{"formula": "Nb2Cr2C3", "sg": "C2/m", "xc": "r²SCAN", "average volume per atom [Å3/atom]": 10.9}
{"formula": "Y3InO6", "sg": "R-3, #148", "xc": "HSEsol", "average volume per atom [Å3/atom]": 14.1}
{"formula": "CoV2Se4", "sg": "C2/m", "xc": "r²SCAN", "average volume per atom [Å3/atom]": 18.9}
{"formula": "MnRhGe", "sg": "Ima2", "xc": "r²SCAN", "average volume per atom [Å3/atom]": 14.7, "experimental value": "volume = 14.71 Å³/atom (diffraction)"}
{"formula": "C6O2N4F6", "sg": "P21/c", "xc": "r²SCAN+rVV10", "average volume per atom [Å3/atom]": 11.6}
{"formula": "In7GaO12", "sg": "C2/c, #15", "xc": "HSE", "average volume per atom [Å3/atom]": 12.6}
{"formula": "La5SbTe3I", "sg": "I4mm", "xc": "r²SCAN+rVV10", "average volume per atom [Å3/atom]": 33.9}
{"formula": "Hg3In4S", "sg": "Cmmm", "xc": "r²SCAN+rVV10", "average volume per atom [Å3/atom]": 25.1}